- rock-salt SnTe (Fm-3m), +0.75% biaxial strain in the (0001) plane: GGA-PBEsol lowest optical phonon frequency at Γ (imaginary shown as negative) 21.45 cm-1
- orthorhombic MgCd2GeO4 (Amm2): GGA-PBE (remark: doubtful: the gap is so narrow that the bands may be inverted) hole conductivity effective mass (directional harmonic mean) 0.975 m₀
- rhombohedral InBAsSb (R3m): MACE-MPA-0 (machine-learned potential) Hill-averaged shear modulus G_H 20.83 GPa, Young's modulus (Voigt–Reuss–Hill average) 55.60 GPa, c11 84.94 GPa, c12 39.05 GPa, c13 39.40 GPa, c33 101.0 GPa
- rhombohedral ZrNbCSi (R3m): PET-OMAD-S (machine-learned potential) volume 14.8 Å^3/atom
- wurtzite GaN (P63mc), -1.5% equibiaxial strain in (0001): GGA-PBE (remark: without LO-TO splitting) highest optical phonon frequency at Γ 669 cm-1 [measured: unstrained GaN (P63mc): highest zone-centre phonon = 692 cm⁻¹ (300 K, inelastic x-ray scattering)]
- triclinic GeSiO4 (P1), ordered P1 structure with 25% unlike-atom pairs: optB86b-vdW (remark: doubtful: the cells may differ in a second way, such as a distortion that only some of them made, so their differences needn't come from the stated change) theoretical E_g 3.83 eV
- cubic MgZnGa4O8 (F-43m): SevenNet-0 (machine-learned potential) E_form -1.99 eV atom⁻¹
- SrAgAs (P63/mmc): MACE-MPA-0 (machine-learned potential) volume 25.5 Å^3/atom [measured: volume = 24.55 Å³/atom (diffraction)]
- NbNiAl2 (I-4m2), +3% biaxial strain in the (001) plane: MACE-MPA-0 (machine-learned potential) (remark: without LO-TO splitting) highest optical phonon frequency at Γ 314 cm-1
- MoSi2-type Ti2Pd (I4/mmm): DFT-LDA near-Fermi-level density of states (DOS, window half-width ≈ 0.2 eV) 0.605 states/eV per atom, mean Fermi velocity ⟨v_F⟩ 4.210 10⁵ m/s
- Ga8Se7S (Cm): PET-OMat-S+D3(BJ) (machine-learned potential) volume 24.1 Å^3/atom
- orthorhombic TiTa2NbO8 (Immm), +3% uniaxial deformation along [100], cell otherwise fixed: GGA-PBEsol theoretical E_g 0.00 eV
- monoclinic CuC5N3H4S (P21), under 2 GPa: r2SCAN+rVV10 theoretical smallest direct gap 1.427 eV
- Li2CoMn3O8 (R3m), +1% biaxial strain in the (0001) plane, other dimensions held: BLYP+U maximum local spin moment 2.998 μ_B
- NbZrS2Te2, two-dimensional structure, +2.4% equibiaxial in-plane strain: GGA-PBEsol E_vac − E_F 4.80 eV
- hexagonal K2HgAs (P63/mmc): GGA-PBEsol E_form -0.24 eV atom⁻¹